First-principles data

grattarolaite (Fe3PO7) in R3m, -2.25% biaxial strain in the (0001) plane; DFT-PBEsol (remark: not the ground state); largest local magnetic moment (spin contribution) 3.694 μB; strain energy Es 5.600 meV/atom; mean in-plane stress σ∥ (positive = tensile) -3.342 GPa [experiment: unstrained Fe3PO7 (rhombohedral, non-centrosymmetric, R3m): ordered moment 4.3 μB (powder, for Fe)]
MgCoF4 in Cmmm, #65; PBE+U; largest local magnetic moment (spin contribution) 2.774 μB
Lu3ScV4O16 in C222, #21; DFT (r2SCAN); largest local magnetic moment (spin contribution) 0.000 μB
Ba4NiNbO8 in Cmmm, #65; PBE+U; largest local magnetic moment (spin contribution) 1.490 μB
Ag2ZnNiF7 in Imma, #74; DFT (r2SCAN); largest local magnetic moment (spin contribution) 1.810 μB
BaNiSe2 in R-3m, #166; optB88-vdW; largest local magnetic moment (spin contribution) 1.175 μB
Ca3FeN3 in P63/m, #176; DFT-PBEsol; largest local magnetic moment (spin contribution) 1.701 μB
ZnMnTe2 in Cm, #8, at the lattice parameters of CdMnTe2; PBE+U; largest local magnetic moment (spin contribution) 4.597 μB
Ni2SiO4 in Fd-3m; DFT (r2SCAN); largest local magnetic moment (spin contribution) 1.660 μB [experiment: Ni2SiO4 (Pnma): ordered moment 2.08 μB (for Ni, 2 K, neutron powder diffraction)]
Li4Cr2O5 in Fddd; PBE+U; largest local magnetic moment (spin contribution) 2.860 μB
CaFeF4 in I4/mcm; DFT-PBE; largest local magnetic moment (spin contribution) 3.845 μB
CuCrV2O8 in C2/m; PBE+U; largest local magnetic moment (spin contribution) 2.830 μB
thortveitite-type manganese(II) pyrophosphate, +1% equibiaxial strain in (100), other strain components zero; hybrid DFT (HSE06); largest local magnetic moment (spin contribution) 4.603 μB
Nb2Re2S5Se3 in P3m1; PBE+D3(BJ) (remark: doubtful); largest local magnetic moment (spin contribution) 0.229 μB
MnTc2VO8 in Cmcm, #63; DFT (r2SCAN); largest local magnetic moment (spin contribution) 4.180 μB
Cd3MnAs2I2 in P3m1, +2% uniaxial strain along [1-100]; DFT-PBEsol; largest local magnetic moment (spin contribution) 4.205 μB; strain energy Es 1.483 meV/atom; axial stress under uniaxial loading (tensile positive) 0.766 GPa
Zr5CoAl3 in P63/mcm; DFT-PBE; largest local magnetic moment (spin contribution) 0.000 μB
manganese chromate, 2D sheet; DFT-PBEsol (remark: doubtful); largest local magnetic moment (spin contribution) 2.821 μB
alpha-MnTe in P63/mmc; MS2; largest local magnetic moment (spin contribution) 4.073 μB [experiment: ordered moment 5 μB (NiAs type, for Mn)]
CaYFe4O7 in C2, #5; DFT (r2SCAN); largest local magnetic moment (spin contribution) 3.690 μB
VNI in Cmmm, #65, under 6 GPa; HSEsol; largest local magnetic moment (spin contribution) 1.233 μB
La11Fe4In9 in Cmmm; DFT-PBE; largest local magnetic moment (spin contribution) 1.940 μB
KTl6VO6 in R-3m, #166; DFT (r2SCAN); largest local magnetic moment (spin contribution) 0.000 μB
SrMn4O7 in C2/c, #15; PBE+U; largest local magnetic moment (spin contribution) 4.050 μB